Computed values

Calculations on HfSiC<sub>2</sub> (space group R3m) with DFT-PBEsol (remark: doubtful) yield an electron effective mass of 0.46 m_e.

Calculations on cristobalite-like BPO<sub>4</sub> (under biaxial strain of +1.5% in the (001) plane, other dimensions fixed) with optB86b-vdW yield an electron effective mass of 0.58 m_e.

With DFT-PBE, we obtain for CsCl-type CsBr (space group Pm-3m) (external pressure of 2 GPa) an electron effective mass of 0.51 m_e.

Calculations on Rb3VO8 (space group I-42m) with PBEsol+U yield an electron effective mass of 3.13 m_e.

In the lab, ZnS (F-43m) at ambient pressure shows an electron mass of 0.2 m_e (infrared cyclotron resonance in pulsed fields). Calculations on zinc-blende ZnS (external pressure of 5 GPa) with revPBE+D3(BJ) yield an electron effective mass of 0.19 m_e.

Calculations on AlB<sub>3</sub>N<sub>4</sub> (space group P-43m) with DFT-PBEsol yield an electron effective mass of 0.40 m_e.

Calculations on rock-salt CsF (space group Fm-3m) (at 3 GPa) with TASK yield an electron effective mass of 0.56 m_e.

With rSCAN, we obtain for BeZnS<sub>2</sub> (space group P3m1) (uniaxially strained by +2% along [0001]) an electron effective mass of 0.51 m_e.

Calculations on K<sub>2</sub>AgBiCl<sub>6</sub> (space group Fm-3m) with DFT-r2SCAN yield an electron effective mass of 0.38 m_e.

In the lab, unstrained InP (zincblende, F-43m) shows an electron mass of 0.08 m_e (298 K). Calculations on InP (under biaxial strain of +1% in the (111) plane) with DFT (LDA) yield an electron effective mass of 0.03 m_e.

Experiment gives CdS (P63mc) at ambient pressure an electron mass of 0.2 m_e (0 K). With DFT (LDA), we obtain for wurtzite CdS (space group P6<sub>3</sub>mc) (external pressure of 3 GPa) an electron effective mass of 0.12 m_e.

With DFT-PBEsol, we obtain for BeZnSe<sub>2</sub> (space group R3m) (under biaxial strain of +1% in the (0001) plane) an electron effective mass of 0.15 m_e.

With revTPSS, we obtain for YAlN2 (space group P3m1) an electron effective mass of 0.24 m_e.

With DFT-PBEsol, we obtain for layered α-LiAlO<sub>2</sub> (under biaxial strain of -0.8% in the (11-20) plane) an electron effective mass of 0.52 m_e.

Calculations on LiPN<sub>2</sub> (space group I-42d) (external pressure of 5 GPa) with DFT-r2SCAN yield an electron effective mass of 0.43 m_e.

With LDA (VWN), we obtain for fluorite-type BaF<sub>2</sub> (external pressure of 10 GPa) an electron effective mass of 0.47 m_e.

With DFT-r2SCAN, we obtain for rock-salt SrS (under biaxial strain of +1.5% in the (001) plane) (remark: doubtful) an electron effective mass of 0.43 m_e.

With DFT-PBEsol, we obtain for rock-salt MgSe (uniaxially strained by +1.5% along [110]) (remark: doubtful) an electron effective mass of 0.29 m_e.

Calculations on SrPb3Te4 (space group Pm-3m) with DFT-PBE yield an electron effective mass of 0.14 m_e.

With DFT-PBEsol, we obtain for Ag2AlGaTe4 (space group I-4) an electron effective mass of 0.07 m_e.

With DFT-r2SCAN, we obtain for SiS<sub>2</sub> (space group P4<sub>1</sub>2<sub>1</sub>2) an electron effective mass of 0.62 m_e.

Experimentally, unstrained SiC (zincblende, F-43m) has an electron mass of 0.31 m_e. Calculations on beta-SiC (uniaxially strained by +1% along [001]) with DFT-PBEsol yield an electron effective mass of 0.29 m_e.

Calculations on ZrSiC<sub>2</sub> (space group P3m1) (uniaxially strained by +2.4% along [11-20]) with PW91 (remark: doubtful) yield an electron effective mass of 0.30 m_e.

Calculations on ordered Ge<sub>0.5</sub>Si<sub>0.5</sub>C (space group P-6m2) with PBE+D3 yield an electron effective mass of 0.50 m_e.

Calculations on LiNCO (space group R3m) with DFT-PBE yield an electron effective mass of 0.70 m_e.

With DFT-PBEsol, we obtain for calcite CaCO<sub>3</sub> (external pressure of 20 GPa) (remark: doubtful) an electron effective mass of 1.50 m_e.

With DFT-PBEsol, we obtain for half-Heusler TiPdSn (space group F-43m) an electron effective mass of 0.86 m_e.

Measurements on ZnTe (F-43m) find an electron mass of 0.124 m_e. With PBE+U, we obtain for ZnTe (space group F-43m) an electron effective mass of 0.09 m_e.

Calculations on cubic BAs (space group F-43m) (under biaxial strain of +2.4% in the (111) plane) with DFT-PBEsol yield an electron effective mass of 0.31 m_e.

With DFT (LDA), we obtain for B4PN3 (space group P-43m) an electron effective mass of 0.35 m_e.

Calculations on ZnInGaSe4 (space group I-4) with mBJ yield an electron effective mass of 0.20 m_e.

Calculations on GaAl2P3 (space group I-4m2) with r2SCAN+D3(BJ) (remark: doubtful) yield an electron effective mass of 0.33 m_e.